At the r²SCAN level, K1 N1 O3 (P6₃mc, hexagonal) shows a mean atomic volume of 16 Å^3/atom. As measured, K1 N1 O3 (R3m) has a volume of 15.04 Å³/atom (123 K, diffraction).
At the GGA-PBE level, Fe2 P1 (P6̄2m, hexagonal) shows a mean atomic volume of 11 Å^3/atom. As measured, Fe2 P1 (P-62m) has a volume of 11.46 Å³/atom (diffraction).
According to r²SCAN+rVV10, Cs2 Hf2 Na1 S10 Sc3 (Cm, monoclinic) has a mean atomic volume of 27 Å^3/atom.
According to r²SCAN, Al2 O6 Th1 Yb1 (Pmn2₁, orthorhombic) has a mean atomic volume of 11 Å^3/atom.
According to HSE, chalcopyrite ZnGeP₂ has a mean atomic volume of 20 Å^3/atom. Measurements on it find a volume of 20.05 Å³/atom (diffraction).
At the r²SCAN+rVV10 level, Br2 F2 Ge1 Zn1 (C2, monoclinic) shows a mean atomic volume of 24 Å^3/atom.
According to r²SCAN+rVV10, cubic Laves phase ScCo₂ has a mean atomic volume of 14 Å^3/atom. Experiment gives it a volume of 13.63 Å³/atom (diffraction).
According to r²SCAN+rVV10, Bi3 K1 Na2 (Pmmm, orthorhombic) has a mean atomic volume of 30 Å^3/atom.
At the r²SCAN level, LaInTe2 (R-3m) shows a mean atomic volume of 37 Å^3/atom.
According to r²SCAN+rVV10, Te1 Zn3 (Pm3̄m, cubic) has a mean atomic volume of 19 Å^3/atom.
According to r²SCAN+rVV10, CsAg2PS4 (I222) has a mean atomic volume of 25 Å^3/atom.
According to r²SCAN+D4, 1T'''-MoS2 (P31m) has a mean atomic volume of 18 Å^3/atom. When MoS2 (R3m) is measured, the volume is 17.73 Å³/atom (diffraction).
According to r²SCAN, Au3 K6 S2 (Immm, orthorhombic) has a mean atomic volume of 31 Å^3/atom.
According to r²SCAN, Ag3 Li1 (I4/mmm, tetragonal) has a mean atomic volume of 17 Å^3/atom.
At the r²SCAN+rVV10 level, Cs2 In1 Nb1 S4 (I4̄2m, tetragonal) shows a mean atomic volume of 32 Å^3/atom.
At the r²SCAN level, B2 Mg2 O4 Ti3 (P6̄m2, hexagonal) shows a mean atomic volume of 9 Å^3/atom.
According to r²SCAN+rVV10, Br4 Rb1 Sb1 (Pnna, orthorhombic) has a mean atomic volume of 36 Å^3/atom.
According to r²SCAN, Na2Pb2O3 (C2) has a mean atomic volume of 18 Å^3/atom.
According to r²SCAN, RbCrF4 (P4/mmm) has a mean atomic volume of 16 Å^3/atom.
According to r²SCAN, BaAuSi (P63/mmc) has a mean atomic volume of 27 Å^3/atom.
According to r²SCAN, Cl1 Na1 O3 (R3, rhombohedral) has a mean atomic volume of 14 Å^3/atom. In the lab, Cl1 Na1 O3 (P21/c) shows a volume of 14.67 Å³/atom (diffraction).
At the r²SCAN+rVV10 level, CaNbVO6 (P1) shows a mean atomic volume of 13 Å^3/atom.
At the HSE level, BaZnPF (P4/nmm) shows a mean atomic volume of 21 Å^3/atom. Experimentally, it has a volume of 20.42 Å³/atom (293 K, diffraction).
At the r²SCAN+rVV10 level, Cu1 Mg1 Na1 Te2 (P3m1, trigonal) shows a mean atomic volume of 27 Å^3/atom.
At the r²SCAN level, Ag3VO4 (I-42m) shows a mean atomic volume of 15 Å^3/atom. When Ag3VO4 (C2/c) is measured, the volume is 14.55 Å³/atom (153 K, diffraction).
At the r²SCAN level, La4Sb3 (I-43d) shows a mean atomic volume of 33 Å^3/atom. Experiment gives La4Sb3 (I-43d) a volume of 31.89 Å³/atom (diffraction).
At the r²SCAN+rVV10 level, Ca1 Cu1 Si1 (P6₃/mmc, hexagonal) shows a mean atomic volume of 20 Å^3/atom.
According to r²SCAN, K5 O6 Re1 (C2/m, monoclinic) has a mean atomic volume of 17 Å^3/atom.
At the GGA-PBEsol level, Ni1 Si1 Te1 (F4̄3m, cubic) shows a mean atomic volume of 18 Å^3/atom.
At the r²SCAN+rVV10 level, CuHgSBr (Pna21) shows a mean atomic volume of 24 Å^3/atom. Experiment gives CuHgSBr (Pbam) a volume of 23.72 Å³/atom (diffraction).
At the GGA-PBEsol level, Be1 Na1 O4 Ta1 (Pnma, orthorhombic) shows a mean atomic volume of 12 Å^3/atom.
At the r²SCAN+rVV10 level, B1 Na2 P2 Rb1 (I4/mmm, tetragonal) shows a mean atomic volume of 26 Å^3/atom.